Calculated properties

With r2SCAN meta-GGA, we obtain for NbVO4 [Cmmm] a unit-cell parameter a of 6.507 angstrom, a unit-cell parameter b of 6.603 angstrom, a cell length c of 3.081 angstrom, a calculated density of 5.213 g/cc, an average nearest-neighbor distance of 1.984 angstrom and a distance from niobium to the closest atom in its first coordination shell of 1.961 angstrom.
Calculations on KCsClI [P4/mmm] (at 2 GPa) with DFT (PBEsol) yield a unit-cell parameter a of 4.923 angstrom, a cell length c of 6.623 angstrom, a calculated density of 3.458 g/cc, an average nearest-neighbor distance of 3.311 angstrom, a distance from chlorine to the closest atom in its first coordination shell of 3.311 angstrom and a distance from chlorine to the furthest atom in its first coordination sphere of 3.481 angstrom.
Calculations on ScSi2V [#51] with DFT (PBE) yield a unit-cell parameter a of 4.165 angstrom, a unit-cell parameter b of 7.074 angstrom, a cell length c of 4.148 angstrom, a calculated density of 4.132 g/cc, an average nearest-neighbor distance of 2.602 angstrom and a distance from vanadium to the closest atom in its first coordination shell of 2.551 angstrom.
When CuGaSe2 (I-42d) is measured, a = 5.619, c = 11.026 Å (293 K, diffraction) and the density is 5.56 g/cm³ (chalcopyrite). Calculations on chalcopyrite CuGaSe2 with DFT (PBE) yield a unit-cell parameter a of 5.688 angstrom, a cell length c of 11.29 angstrom, a calculated density of 5.296 g/cc and an average nearest-neighbor distance of 2.446 angstrom.
With DFT (PBE), we obtain for C3HfNb2 [#12] a unit-cell parameter a of 10.62 angstrom, a unit-cell parameter b of 3.204 angstrom, a cell length c of 9.077 angstrom, a calculated density of 9.520 g/cc and an average nearest-neighbor distance of 2.255 angstrom.
When unstrained SbTi (NiAs type, P63/mmc) is measured, a = 4.07 Å (X-ray diffraction). Calculations on NiAs-type SbTi (+2% uniaxial strain along [0001]) with DFT (PBEsol) yield a unit-cell parameter a of 3.945 angstrom, a cell length c of 6.335 angstrom, a calculated density of 6.599 g/cc, an average nearest-neighbor distance of 2.774 angstrom, a distance from antimony to the closest atom in its first coordination shell of 2.774 angstrom and a distance from antimony to the furthest atom in its first coordination sphere of 2.774 angstrom.
As measured, Cu4O3 (I41/amd) has a = 5.837, c = 9.932 Å (paramelaconite) and a density of 6.04 g/cm³ (paramelaconite, tetragonal). Calculations on paramelaconite (Cu4O3) with DFT-LDA yield a unit-cell parameter a of 5.731 angstrom, a cell length c of 9.710 angstrom, a calculated density of 6.294 g/cc, an average nearest-neighbor distance of 1.839 angstrom, a distance from oxygen to the closest atom in its first coordination shell of 1.809 angstrom and a distance from oxygen to the furthest atom in its first coordination sphere of 1.950 angstrom.
Calculations on ordered SnGe0.5Si1.5N4 [#6] (+3.6% biaxial strain in the (001) plane) with DFT (PBEsol) yield a unit-cell parameter a of 8.274 angstrom, a unit-cell parameter b of 3.204 angstrom, a cell length c of 7.910 angstrom, a calculated density of 4.615 g/cc, an average nearest-neighbor distance of 1.804 angstrom and a distance from tin to the closest atom in its first coordination shell of 1.971 angstrom.
With DFT (PBEsol), we obtain for Fe12PdPt3 [#139] a unit-cell parameter a of 5.179 angstrom, a cell length c of 14.74 angstrom, a calculated density of 11.44 g/cc, an average nearest-neighbor distance of 2.589 angstrom, a distance from iron to the closest atom in its first coordination shell of 2.589 angstrom and a distance from iron to the furthest atom in its first coordination sphere of 2.605 angstrom.
When unstrained GaSb (F-43m) is measured, the density is 5.6137 g/cm³ (single crystal, 298 K). When unstrained GaSb (zincblende, F-43m) is measured, a = 6.096 Å (298 K). With DFT-LDA, we obtain for zinc blende GaSb [#216] (+3% uniaxial strain along [111]) a unit-cell parameter a of 6.085 angstrom, a calculated density of 5.650 g/cc, an average nearest-neighbor distance of 2.626 angstrom, a distance from antimony to the closest atom in its first coordination shell of 2.626 angstrom, a distance from antimony to the furthest atom in its first coordination sphere of 2.662 angstrom and a ⟨ε_⊥⟩ of -0.515 %.
With r2SCAN meta-GGA, we obtain for CdMg3S3Se3Zn2 [#157] a unit-cell parameter a of 7.057 angstrom, a cell length c of 6.592 angstrom, a calculated density of 3.791 g/cc and an average nearest-neighbor distance of 2.424 angstrom.
Calculations on Hf2O6PbSr [#25] (+3% biaxial strain in the (001) plane) with DFT (PBE) yield a unit-cell parameter a of 4.265 angstrom, a unit-cell parameter b of 8.549 angstrom, a cell length c of 4.114 angstrom, a calculated density of 8.279 g/cc, an average nearest-neighbor distance of 2.199 angstrom and a distance from strontium to the closest atom in its first coordination shell of 2.809 angstrom.
As measured, unstrained Cl4PdRb2 (P4/mmm) has a = 7.228, c = 4.34 Å (quoted from Marchée and van Rosmalen). With DFT (PBE), we obtain for Cl4PdRb2 [#123] (+1.6% biaxial strain in the (001) plane) a unit-cell parameter a of 7.454 angstrom, a cell length c of 4.391 angstrom, a calculated density of 2.852 g/cc, an average nearest-neighbor distance of 2.653 angstrom, a distance from palladium to the closest atom in its first coordination shell of 2.337 angstrom and a distance from palladium to the furthest atom in its first coordination sphere of 2.337 angstrom.
With DFT (PBE), we obtain for Co2FePt [#8] (+1.5% uniaxial strain along [001]) a unit-cell parameter a of 8.919 angstrom, a unit-cell parameter b of 5.258 angstrom, a cell length c of 6.451 angstrom, a calculated density of 12.15 g/cc, an average nearest-neighbor distance of 2.556 angstrom and a distance from cobalt to the closest atom in its first coordination shell of 2.528 angstrom.
Calculations on TaVSi4 [P2] (+1% biaxial strain in the (100) plane) with DFT-LDA yield a unit-cell parameter a of 4.607 angstrom, a unit-cell parameter b of 12.93 angstrom, a cell length c of 4.675 angstrom, a calculated density of 7.109 g/cc, an average nearest-neighbor distance of 2.505 angstrom and a distance from silicon to the closest atom in its first coordination shell of 2.458 angstrom.
Calculations on BiIn2Ni6Sb [#25] (-0.5% biaxial strain in the (100) plane) with r2SCAN meta-GGA yield a unit-cell parameter a of 4.217 angstrom, a unit-cell parameter b of 5.137 angstrom, a cell length c of 7.265 angstrom, a calculated density of 9.629 g/cc, an average nearest-neighbor distance of 2.495 angstrom and a distance from antimony to the closest atom in its first coordination shell of 2.378 angstrom.
With DFT (PBEsol), we obtain for O7ScSi2Y [#5] (+1.6% biaxial strain in the (100) plane) a unit-cell parameter a of 6.622 angstrom, a unit-cell parameter b of 8.809 angstrom, a cell length c of 4.779 angstrom, a calculated density of 3.684 g/cc, an average nearest-neighbor distance of 1.743 angstrom and a distance from silicon to the closest atom in its first coordination shell of 1.647 angstrom.
Calculations on Cu2GaAlTe4 [I-4] (+1% biaxial strain in the (001) plane) with DFT (PBEsol) yield a unit-cell parameter a of 6.055 angstrom, a cell length c of 11.82 angstrom, a calculated density of 5.628 g/cc, an average nearest-neighbor distance of 2.578 angstrom, a distance from tellurium to the closest atom in its first coordination shell of 2.554 angstrom and a distance from tellurium to the furthest atom in its first coordination sphere of 2.650 angstrom.
Calculations on Dy2Ni2Si [#43] with DFT (PBE) yield a unit-cell parameter a of 9.135 angstrom, a unit-cell parameter b of 14.67 angstrom and a cell length c of 5.340 angstrom.
In the lab, LuO4Ta (phase not stated) shows a density of 9.75 g/cm³. Calculations on LuO4Ta [#31] with DFT (PBEsol) yield a unit-cell parameter a of 3.966 angstrom, a unit-cell parameter b of 6.472 angstrom, a cell length c of 9.797 angstrom, a calculated density of 5.545 g/cc and an average nearest-neighbor distance of 1.929 angstrom.
In the lab, CaCsF3 (Pm-3m) shows a = 4.522 Å (perovskite, cubic or pseudocubic perovskite cell). Calculations on cubic perovskite CaCsF3 with DFT (PBE) yield a unit-cell parameter a of 4.583 angstrom, a calculated density of 3.966 g/cc, an average nearest-neighbor distance of 2.482 angstrom, a distance from fluorine to the closest atom in its first coordination shell of 2.292 angstrom and a distance from fluorine to the furthest atom in its first coordination sphere of 2.292 angstrom.
Calculations on AlN3ScY [#107] with DFT (PBEsol) yield a unit-cell parameter a of 3.233 angstrom, a cell length c of 13.38 angstrom, a calculated density of 4.817 g/cc and an average nearest-neighbor distance of 2.061 angstrom.
Experiment gives unstrained VN (cubic, Fm-3m) a density of 6.04 g/cm³. With DFT (PBEsol), we obtain for VN [P63/mmc] (-1% biaxial strain in the (0001) plane) a unit-cell parameter a of 2.716 angstrom, a cell length c of 5.129 angstrom, a calculated density of 6.586 g/cc, an average nearest-neighbor distance of 2.025 angstrom, a distance from vanadium to the closest atom in its first coordination shell of 2.025 angstrom and a distance from vanadium to the furthest atom in its first coordination sphere of 2.025 angstrom.
Calculations on Co2Ni2RuSi10 [#160] (-1.5% uniaxial strain along [1-100]) with DFT (PBEsol) yield a unit-cell parameter a of 3.746 angstrom, a cell length c of 47.72 angstrom, a calculated density of 5.244 g/cc, an average nearest-neighbor distance of 2.297 angstrom, a distance from cobalt to the closest atom in its first coordination shell of 2.260 angstrom and a distance from cobalt to the furthest atom in its first coordination sphere of 2.334 angstrom.
Experiment gives CCaO3 (R-3c) a = 4.985, c = 17.062 Å (calcite, X-ray powder diffraction) and a density of 2.72 g/cm³ (calcite). With DFT (PBEsol), we obtain for calcite CCaO3 [#167] a unit-cell parameter a of 5.007 angstrom, a cell length c of 16.86 angstrom, a calculated density of 2.725 g/cc, an average nearest-neighbor distance of 1.506 angstrom, a distance from calcium to the closest atom in its first coordination shell of 2.350 angstrom and a distance from calcium to the furthest atom in its first coordination sphere of 2.350 angstrom.
With DFT (PBE), we obtain for GdO2Y [#160] (+1% biaxial strain in the (0001) plane) a unit-cell parameter a of 3.814 angstrom, a cell length c of 18.37 angstrom, a calculated density of 5.986 g/cc, an average nearest-neighbor distance of 2.294 angstrom, a distance from gadolinium to the closest atom in its first coordination shell of 2.348 angstrom and a distance from gadolinium to the furthest atom in its first coordination sphere of 2.380 angstrom.
Calculations on ordered Ba0.5Sr0.5Sb2O6 [#10] (+1.5% uniaxial strain along [100]) with DFT (PBEsol) yield a unit-cell parameter a of 5.403 angstrom, a unit-cell parameter b of 9.163 angstrom, a cell length c of 5.570 angstrom, a calculated density of 5.443 g/cc, an average nearest-neighbor distance of 2.076 angstrom and a distance from antimony to the closest atom in its first coordination shell of 1.997 angstrom.
Measurements on Ba2O6ReZn (Fm-3m) find a = 8.115 Å (295 K, powder X-ray diffraction). Calculations on cubic double perovskite Ba2O6ReZn with DFT (PBE) yield a unit-cell parameter a of 8.186 angstrom, a calculated density of 7.535 g/cc and an average nearest-neighbor distance of 2.158 angstrom.
With DFT (PBE), we obtain for Fe2Ga6Nb3 [#59] a unit-cell parameter a of 5.211 angstrom, a unit-cell parameter b of 8.515 angstrom and a cell length c of 7.614 angstrom.
With DFT (PBE), we obtain for V6PtPd [P4/mmm] (-0.5% biaxial strain in the (001) plane) a unit-cell parameter a of 4.138 angstrom, a cell length c of 6.482 angstrom, a calculated density of 9.085 g/cc, an average nearest-neighbor distance of 2.627 angstrom, a distance from palladium to the closest atom in its first coordination shell of 2.629 angstrom and a distance from palladium to the furthest atom in its first coordination sphere of 3.241 angstrom.
Calculations on Ga5AlN4P2 [Cm] (-2% biaxial strain in the (001) plane) with DFT (PBE) yield a unit-cell parameter a of 12.48 angstrom, a unit-cell parameter b of 3.354 angstrom, a cell length c of 8.283 angstrom, a calculated density of 4.916 g/cc, an average nearest-neighbor distance of 2.018 angstrom and a distance from gallium to the closest atom in its first coordination shell of 1.944 angstrom.
With DFT (PBEsol), we obtain for Co4Fe5Ni [#166] a unit-cell parameter a of 3.958 angstrom, a cell length c of 24.22 angstrom, a calculated density of 8.697 g/cc, an average nearest-neighbor distance of 2.409 angstrom, a distance from nickel to the closest atom in its first coordination shell of 2.430 angstrom and a distance from nickel to the furthest atom in its first coordination sphere of 2.436 angstrom.